Simulation summary

Calculations on monoclinic GaInN4Sb2 (Pm, No. 6) (on the lattice of InGaAl2N4) with GGA-PBEsol yield a density of states N(E) averaged over approximately EF ± 0.2 eV of 0.133 states/eV per atom.

With GGA-PBE, we obtain for rhombohedral CoS3Sn (R3c, No. 161) (no spin) a length of lattice vector a of 6.223 Å, a c lattice constant of 16.28 Å, a ρ of 4.999 g/cm³ and a mean nearest-neighbor separation of 2.356 Å.

Calculations on trigonal AuGaO2 (P3m1, No. 156) with SevenNet-0 (machine-learned potential) (remark: without LO-TO splitting) yield a highest phonon wavenumber at q = 0 (without LO–TO splitting) of 739 cm-1.

Calculations on trigonal S5SeZn6 (P3m1, No. 156) with GGA-PBE yield a volume of 21 Å³/atom.

Calculations on hexagonal SSeTi2 (P-6m2, No. 187) with PET-OMat-S (machine-learned potential) yield a lowest zone-centre optic mode frequency (negative when imaginary) of 201.1 cm-1.

With GGA-PBEsol, we obtain for a sheet of Mg2Br3Cl a valence band maximum below the vacuum level of 6.6 eV.

With rev-vdW-DF2, we obtain for hexagonal BN2Sb (P-62m, No. 189) a density of states N(E) averaged over approximately EF ± 0.4 eV of 0.369 states/eV per atom.

Calculations on orthorhombic AlAs3GaIn (Imm2, No. 44) (+1.5% biaxial strain in the (100) plane) with GGA-PBE yield a longest In–X distance (X = first-shell neighbor) of 2.667 Å and an out-of-plane strain normal to (100) of -0.844 %.

Calculations on monoclinic CHf2N3Nb2 (Pm, No. 6) with PET-OMat-S (machine-learned potential) yield a ΔEf of -1.3 eV/atom.

With CHGNet 0.3.0 (machine-learned potential), we obtain for SiWO5 (Pmma) a volume of 11 Å³/atom.

With PBE+D3(BJ), we obtain for hexagonal InS (P63/mmc, No. 194) a C13 of 13.40 GPa, a C33 of 37.73 GPa and a C44 of 9.78 GPa.

Calculations on monoclinic C2Co3Ni (Pm, No. 6) with GGA-PBEsol yield a ΔEf of 0.0 eV/atom.

Calculations on AlFe2Si (Fm-3m) with GGA-PBEsol yield a ΔEf of -0.6 eV/atom.

With HSE03, we obtain for orthorhombic N2OTi2 (Cmc21, No. 36) (+1% uniaxial strain along [100]) a calculated min. direct gap of 3.075 eV.

In experiments on unstrained BiTe (P-3m1), the volume is 33.89 Å³/atom (diffraction). With PBE+D3(BJ), we obtain for tsumoite (BiTe) (-0.5% biaxial strain in the (0001) plane) a volume of 33 Å³/atom.

With GGA-PBEsol, we obtain for rhombohedral AgNi (R-3m, No. 166) a volume of 14 Å³/atom.

Calculations on ScInN2 (C2/m) with SevenNet-l3i5+D3(BJ) (machine-learned potential) yield a bulk modulus K of 192 GPa.

With GGA-PBE, we obtain for trigonal MoSe3TeW (P3m1, No. 156) a calculated min. direct gap of 0.872 eV.

Calculations on trigonal C3Ge2SnTa4 (P3m1, No. 156) with GGA-PBEsol yield a ρ of 10.10 g/cm³, a mean nearest-neighbor separation of 2.170 Å, a length of lattice vector a of 3.318 Å, a c lattice constant of 17.66 Å and a mean radius of the first coordination shell around the tantalum site of 2.030 Å.

Calculations on rhombohedral CGe3Pb2Sn2 (R3m, No. 160) with PET-OMat-S (machine-learned potential) yield a C44 of 19.69 GPa, a Poisson's ratio (Hill) of 0.295, a longitudinal acoustic velocity (polycrystalline average) of 3.360 km s⁻¹, a polycrystalline shear wave velocity of 1.811 km s⁻¹ and a Debye temperature from elastic constants of 197.7 K.

Calculations on rutile HfO2 (P42/mnm, No. 136) (+3.6% biaxial strain in the (001) plane) with GGA-PBE yield a strain energy per atom of 33.98 meV/atom and a half-trace of the in-plane stress tensor (compression negative) of 11.51 GPa.

With LDA, we obtain for monoclinic AlLa2O6Sc (C2/m, No. 12) a volume of 12 Å³/atom.

Calculations on monoclinic GeO6PbW (P2, No. 3) (at 2 GPa) with HSE06@PBE yield a calculated bandgap energy of 4.7 eV.

With PBE+U, we obtain for monoclinic Ni2O5Rb4 (P21/c, No. 14) a ΔEf of -1.3 eV/atom.

With GW (G0W0 from PBE), we obtain for cubic F2Sr (Fm-3m, No. 225) (-2.25% biaxial strain in the (001) plane, other dimensions held) a calculated bandgap energy of 10.4 eV.

Calculations on a sheet of Bi3TiTe6 with GGA-PBEsol yield a net magnetization of 0.1 Bohr magnetons per atom.

With MACE-MPA-0+D3(BJ) (machine-learned potential), we obtain for trigonal CaNb2O9Sr3 (P-3m1, No. 164) a volume of 14 Å³/atom.

Calculations on MgCd2Se3 (P21) (-1% uniaxial strain along [010]) with PET-OMAD-S (machine-learned potential) yield a volume of 27 Å³/atom.

Calculations on monoclinic Al3AsGaSb3 (Cm, No. 8) with GGA-PBE yield a calculated bandgap energy of 0.3 eV.

Calculations on orthorhombic GeSiW (Pmc21, No. 26) with SCAN yield a calculated bandgap energy of 0.0 eV.

Calculations on trigonal Al3As2P (P3m1, No. 156) with PET-MAD-S 1.6 (machine-learned potential) yield a volume of 22 Å³/atom.

Experiment gives N2Sr2Zn (I4/mmm) a volume of 19.24 Å³/atom (diffraction). With optB88-vdW, we obtain for tetragonal N2Sr2Zn (I4/mmm, No. 139) a volume of 19 Å³/atom.